DFT (PBE) gives hcp iron monohydride (space group P6_3/mmc) a calculated band-gap energy of 0.00 eV.

r2SCAN meta-GGA gives CsTcH8 (space group Cc) a calculated band-gap energy of 4.01 eV.

Experiment gives NaSbSe2 (Fm-3m) a band gap of 1.3 eV (298 K, approximate). HSE06 hybrid DFT gives NaSbSe2 (space group Cc) a calculated band-gap energy of 1.19 eV.

HSE06 hybrid DFT predicts that the potassium niobium bromide KNbBr6 (space group F-43m) has a calculated band-gap energy of 2.26 eV.

DD-r2SCANH with spin-orbit coupling predicts that RbClO4 (rubidium perchlorate) (space group P-3m1) has a calculated band-gap energy of 11.38 eV.

r2SCAN+U gives Co2ClF5 (space group C2) a calculated band-gap energy of 1.31 eV.

r2SCAN+rVV10 predicts that the rubidium iridium bromide Rb3IrBr6 (space group P2_1/c) has a calculated band-gap energy of 2.22 eV.

As measured, UO3 (Pm-3m) has a band gap of 2.17 eV (experimental value quoted from Idriss). r2SCAN meta-GGA predicts that UO3 (uranium trioxide) (space group P6_322) has a calculated band-gap energy of 1.67 eV.

rev-vdW-DF2 predicts that NaErS2 (space group R-3m) (remark: 4f levels left out) has a calculated band-gap energy of 2.23 eV.

r2SCAN meta-GGA gives rock-salt LuSe (space group Fm-3m) a calculated band-gap energy of 0.00 eV.

r2SCAN meta-GGA gives Lu3CsAs2Se2 (space group R-3m) a calculated band-gap energy of 0.36 eV.

HSE06 hybrid DFT predicts that NbI2Cl2 (space group Immm) has a calculated band-gap energy of 0.00 eV.

In experiments on CuPS3 (P42/mnm), the band gap is 2.2 eV (298 K, UV-vis diffuse reflectance). HSE06 with spin-orbit coupling gives CuPS3 (space group C2221) a calculated band-gap energy of 2.49 eV.

r2SCAN+U gives the chromium molybdenum oxide CrMoO4 (space group Cmmm) a calculated band-gap energy of 0.22 eV.

DFT (PBE) gives MgTi2Co4Be (space group P4/mmm) a calculated band-gap energy of 0.00 eV.

r2SCAN meta-GGA gives Fe3VO6 (space group Pna21) a calculated band-gap energy of 0.38 eV.

HSE06 hybrid DFT predicts that URbO3Cl (space group P2_1/m) has a calculated band-gap energy of 3.81 eV.

HSE06 hybrid DFT predicts that NaLaSn (space group Pnma) has a calculated band-gap energy of 0.00 eV.

HSE06 hybrid DFT gives Sn2SeBr2 (space group R-3m) a calculated band-gap energy of 1.21 eV.

DFT (PBE) predicts that Rb3MnO4 (space group I-42m) has a calculated band-gap energy of 1.52 eV.

HSE06 with spin-orbit coupling predicts that Zn2Lu3P3S2 (space group R3m) has a calculated band-gap energy of 0.82 eV.

DD-RSH-CAM with spin-orbit coupling predicts that the thallium indium chloride TlInCl2 (space group Pnma) has a calculated band-gap energy of 2.35 eV.

HSE06 hybrid DFT gives the actinium rhodium telluride AcRhTe (space group P2_13) a calculated band-gap energy of 0.00 eV.

r2SCAN+rVV10 gives the thallium barium bromide TlBaBr3 (space group Pnma) a calculated band-gap energy of 4.19 eV.

HSE06 hybrid DFT gives the sodium barium titanium oxide Na2BaTiO4 (space group I-42m) a calculated band-gap energy of 5.72 eV.

r2SCAN+U gives the copper manganese fluoride CuMn2F6 (space group P-1) a calculated band-gap energy of 1.08 eV.

HSE06 hybrid DFT gives Hf2BiO3F5 (space group Cm) a calculated band-gap energy of 5.26 eV.

HSE06 hybrid DFT predicts that K2Zr2S5 (space group C2/m) has a calculated band-gap energy of 2.00 eV.

r2SCAN+rVV10 gives Pd2BrCl3 (space group P1) a calculated band-gap energy of 0.93 eV.

r2SCAN+U predicts that Co2TeO6 (space group P2_12_12) has a calculated band-gap energy of 1.06 eV.

PBE0 gives K2Mg(CO3)(HCO3)2·H2O (space group P1) a calculated band-gap energy of 6.65 eV.

HSE06 hybrid DFT gives SiHBr3 (space group P2_12_12_1) a calculated band-gap energy of 5.72 eV.